DFT results

CdInSbSe in R3m was studied in rMS-RPBEl, where its formation energy equals -0.31 eV/atom.

Within DFT-PBEsol, Co₂GaGeNb₂ in No. 26 is found to have a formation energy of -0.43 eV/atom.

Within DFT-PBEsol, AlHfNiPd in No. 187 is found to have a formation energy of -0.73 eV/atom.

Within AM05, La5As4Sb in I4/mmm (remark: doubtful: it includes the strain energy of another functional's geometry) is found to have a formation energy of -1.44 eV/atom.

C₁₈H₁₉Br₂FeN₆O₃S₂ in No. 9 was studied in DFT-HSE06 (remark: doubtful: it includes the strain energy of another functional's geometry), where its formation energy equals -0.16 eV/atom.

AlSb in No. 63 was studied in DFT-PBEsol, where its formation energy equals 0.01 eV/atom. In the lab, AlSb (F-43m) shows a formation enthalpy of -50.4 kJ/mol.

AlPd₈ in No. 139 was studied in mBEEF, where its formation energy equals -0.36 eV/atom.

Within vdW-DF-C09, Al₇As₃P₄ in No. 160 is found to have a formation energy of -0.54 eV/atom.

Within DFT-HSE06, Fe₂Ni₄PdPt in No. 123 (remark: doubtful: it includes the strain energy of another functional's geometry) is found to have a formation energy of -0.32 eV/atom.

ReV in No. 166 was studied in SOGGA, where its formation energy equals 0.06 eV/atom.

F₆PbRh in No. 148 was studied in BEEF-vdW (remark: doubtful: it includes the strain energy of another functional's geometry), where its formation energy equals -1.97 eV/atom.

SY in No. 194 (started as wurtzite) was studied in PET-OMat-S (machine-learned potential), where its formation energy equals -1.79 eV/atom.